{"compound": "CrTaO4", "space_group": "No. 31", "system": "(100) facet, d_slab = 4.5 Å", "method": "WC", "ionisation energy [eV]": 5.18}
{"compound": "SnO", "space_group": "Pnma", "system": "sheet, 1 layer", "experimental value": "SnO (P4/nmm): ionisation energy = 4.65 eV (film, p-type, measured in air, photoelectron spectroscopy in air)", "method": "HSE06 hybrid DFT", "ionisation energy [eV]": 5.98}
{"compound": "wurtzite InN", "space_group": "P63mc", "system": "(11-20) surface, 5.4 Å film", "method": "HSEsol", "ionisation energy [eV]": 5.89}
{"compound": "cuprite (Cu2O)", "system": "(111) facet, d_slab = 4.9 Å", "experimental value": "ionisation energy = 5.62 eV (cuprite, simple cubic, (111) face, 300 K, photoemission with 6 eV laser light)", "method": "vdW-DF-C09", "ionisation energy [eV]": 5.42}